First-principles data

Formula  Symmetry  System  measured  Functional  Remark  Highest-frequency Γ mode without LO–TO splitting [1/cm]
GeTiO4  P-4m2  -  -  DFT-PBEsol  without LO-TO splitting  727
ZrPdS4  P2/m  +1.2% biaxial strain in the (100) plane  -  r²SCAN+rVV10  without LO-TO splitting  333
KMgSb  P4/nmm  -4.5% biaxial strain in the (110) plane, other dimensions held  -  DFT (LDA)  without LO-TO splitting  291
HgZnSSe  R3m  +1% biaxial strain in the (0001) plane  -  CHGNet 0.3.0 (machine-learned potential)  without LO-TO splitting  196
Ga3P2Sb  P3m1  -  Ga3P2Sb (alloy, F-43m): highest zone-centre phonon = 335 cm⁻¹ (film, Raman scattering)  PET-OMat-S (machine-learned potential)  without LO-TO splitting  344
K2VPO6  Fm-3m  at 9 GPa  -  DFT-PBE  without LO-TO splitting  812
TaCrC2  R-3m  -  -  PET-OMat-S (machine-learned potential)  without LO-TO splitting  657
cubic YH3  -  +2.4% biaxial strain in the (001) plane, other dimensions held  -  DFT-PBEsol  without LO-TO splitting  1028
cubic NbN  -  -  -  optB88-vdW  without LO-TO splitting  373
Au2In  P63/mmc  -  -  DFT-PBE  without LO-TO splitting  139
KLiTe2  P63/mmc  at 0.5 GPa  -  PET-OMAD-S (machine-learned potential)  without LO-TO splitting  203
dhcp Ag  -  +1.5% uniaxial strain along [1-100]  -  EAM (force field)  without LO-TO splitting  166
NaLuO2  R-3m  -  -  PET-MAD-S 1.6+D3(BJ) (machine-learned potential)  without LO-TO splitting  486
WTe2  -  ultrathin sheet  -  DFT-PBEsol  without LO-TO splitting  249
wurtzite InN  P63mc  -  InN (F-43m): highest zone-centre phonon = 457 cm⁻¹ (film, Raman scattering)  r²SCAN+D3(BJ)  without LO-TO splitting  581
anatase TiO2  I41/amd  +2% uniaxial strain along [001]  unstrained TiO2 (anatase, I41/amd): highest zone-centre phonon = 639 cm⁻¹ (powder, Raman)  rigid-ion Morse (force field)  without LO-TO splitting  779
TiTa2  Fd-3m  -  -  MACE-MPA-0 (machine-learned potential)  without LO-TO splitting  182
CdZn2Se3  P3m1  +0.5% uniaxial strain along [11-20]  -  DFT-PBE  without LO-TO splitting  226
wurtzite CdS  -  -2.4% biaxial strain in the (0001) plane  CdS (F-43m): highest zone-centre phonon = 246 cm⁻¹ (film, 4.1 nm, 100 K, in situ resonant Raman)  WC  without LO-TO splitting  308
S  P3121  +2.4% biaxial strain in the (11-20) plane, other dimensions held  unstrained S (Fddd): highest zone-centre phonon = 477 cm⁻¹ (the highest of the modes with A_g symmetry, below 20 K, by vibrational spectroscopy)  PET-OMat-S+D3(BJ) (machine-learned potential)  without LO-TO splitting  452
LuAuAl  F-43m  -  -  DFT-PBEsol  without LO-TO splitting  208
BAs  P63/mmc  +3% biaxial strain in the (0001) plane  unstrained BAs (zinc blende, F-43m): highest zone-centre phonon = 697.7 cm⁻¹ (single crystal, Raman spectroscopy)  GFN1-xTB (tight binding)  without LO-TO splitting  713
TiSnS4  -  ultrathin sheet, on the lattice of ZrSnS4  -  DFT-PBE  without LO-TO splitting  326
c-BP  -  -  highest zone-centre phonon = 794 cm⁻¹ (zinc blende, 300 K, Raman scattering)  SCAN  without LO-TO splitting  837
CaIrO2S  P4/mmm  -  -  MACE-MPA-0 (machine-learned potential)  without LO-TO splitting  717
PdNi3Ge2Si2  Pm  -  -  PET-OMat-S (machine-learned potential)  without LO-TO splitting  390
Sc6AlN7  C2/m  -  -  DFT-PBEsol  without LO-TO splitting  667
GaIn2PAs2  P3m1  -  -  DFT-PBEsol  without LO-TO splitting  339
Cd2Hg2S3Se  P3m1  -  -  MACE-MPA-0 (machine-learned potential)  without LO-TO splitting  264
WP  P-6m2  -  -  DFT-PBEsol  without LO-TO splitting  401
zinc blende SnGe  -  at 1.5 GPa  -  DFT (LDA)  without LO-TO splitting  240
Cu3TeS3Cl  R3m  +1.6% biaxial strain in the (0001) plane  unstrained Cu3TeS3Cl (R3m): highest zone-centre phonon = 359 cm⁻¹ (powder, Raman)  DFT-r2SCAN  without LO-TO splitting  340